First-principles data

According to r2SCAN, Y4SnSbS2 [P2/m] (-0.8% biaxial strain in the (010) plane) has a volume of 25.4 Å³ per atom.

At the r2SCAN level, RhCu2Al4 [Cmmm] shows a formation energy of -0.54 eV per atom.

According to PBEsol, monoclinic ordered Y₂CoIn₀.₅Ga₁.₅ [Cm, monoclinic] (+1.5% uniaxial strain along [010]) has a calculated band gap of 0.00 eV.

At the PBEsol level, orthorhombic hafnium oxide (HfO₂) [Pmn2₁, orthorhombic] (+1.12% shear strain between [100] and [010]) shows an energy relative to the unstrained cell of 0.397 meV/atom and a shear stress of 1.029 GPa.

At the MS0 level, hexagonal zirconium nitride (ZrN) [P6̄2m, hexagonal] shows a volume of 13.2 Å³ per atom. In the lab, ZrN (Fm-3m) shows a volume of 11.99 Å³/atom (diffraction).

According to PBEsol, 1T-platinum diselenide [P3̄m1, trigonal] has a reflectance at 589 nm of 57.82 %, a refractive index at 589 nm of 3.718, an extinction coefficient at 589 nm of 3.605, a refractive index at 193 nm of 1.617 and an extinction coefficient at 193 nm of 1.693.

At the PBEsol level, monoclinic AuKH₂S₂ [Pm, monoclinic] shows a formation energy of -0.36 eV per atom.

According to r2SCAN, monoclinic HgIrS₄ [P2/m, monoclinic] has a density of states within about 0.2 eV of the Fermi level of 0.450 states/eV per atom.

At the LDA level, orthorhombic Ir₃MnNb₂ [Cmmm, orthorhombic] (spins 120° spiral) shows a net magnetic moment of 0.00 μB per atom.

At the HSE06 level, tetragonal ordered TiFeRhAl₀.₅Ga₀.₅ [P4̄m2, tetragonal] shows a calculated band gap of 1.13 eV.

At the optB88-vdW level, triclinic C₂₂H₂₅Br₂NO₂S₂Ge [P1̄, triclinic] shows a hole mass (harmonic mean over directions) of 3.250 m_e.

According to r2SCAN, orthorhombic SnSi₂O₆ [C222, orthorhombic] (at 5 GPa) (remark: doubtful) has a hole mass (harmonic mean over directions) of 1.688 m_e.

According to PBEsol, tetragonal Zn₂Au₂Sr [P4/nmm, tetragonal] has a formation energy of -0.48 eV per atom.

According to MS-PBEl, monoclinic TaCa₃O₆ [C2/m, monoclinic] (+4.5% biaxial strain in the (100) plane) has a density of states within about 0.2 eV of the Fermi level of 0.851 states/eV per atom.

According to HSE06, tetragonal In₂CuAgS₄ [I4̄2m, tetragonal] has a volume of 22.9 Å³ per atom.

According to GW (G₀W₀@r2SCAN), monoclinic C₅H₅BO₄ [P2₁/c, monoclinic] has a calculated band gap of 5.33 eV.

According to r2SCAN, tetragonal Al₄PtSi [P4/mmm, tetragonal] has a density of states within about 0.2 eV of the Fermi level of 0.240 states/eV per atom.

According to SCAN, In5Ga3Se8 [Pm] has a hole mass (harmonic mean over directions) of 0.483 m_e.

According to rev-vdW-DF2, trigonal H₂Ca₂O₃ [P3̄m1, trigonal] (-1.6% uniaxial strain along [11-20]) (remark: doubtful) has a hole mass (harmonic mean over directions) of 1.451 m_e.

According to AM05, NbCrN [P4/nmm] has a density of states within about 0.2 eV of the Fermi level of 0.385 states/eV per atom.

According to r2SCAN, rhombohedral OsLiI₆ [R3̄m, rhombohedral] (at 1 GPa) has a density of states within about 0.2 eV of the Fermi level of 0.593 states/eV per atom, a spin polarisation near the Fermi level of -75.37 % and a largest spin moment on one atom of 1.703 μB.

At the PET-OMAD-S+D3(BJ) (machine-learned potential) level, cyclohexasulfur (sulfur) (+2.25% biaxial strain in the (0001) plane) (remark: doubtful: it relaxed to a cell whose proportions differ from the given one's by over 8%) shows a volume of 20.5 Å³ per atom. As measured, unstrained S (R-3) has a volume of 24.10 Å³/atom (diffraction).

According to LAK, rhombohedral Pd₂S₃ [R3̄, rhombohedral] has a density of states within about 0.2 eV of the Fermi level of 0.354 states/eV per atom.

At the r2SCAN-L level, orthorhombic NiIr₃Si₂ [Fmmm, orthorhombic] shows a density of states within about 0.4 eV of the Fermi level of 0.615 states/eV per atom.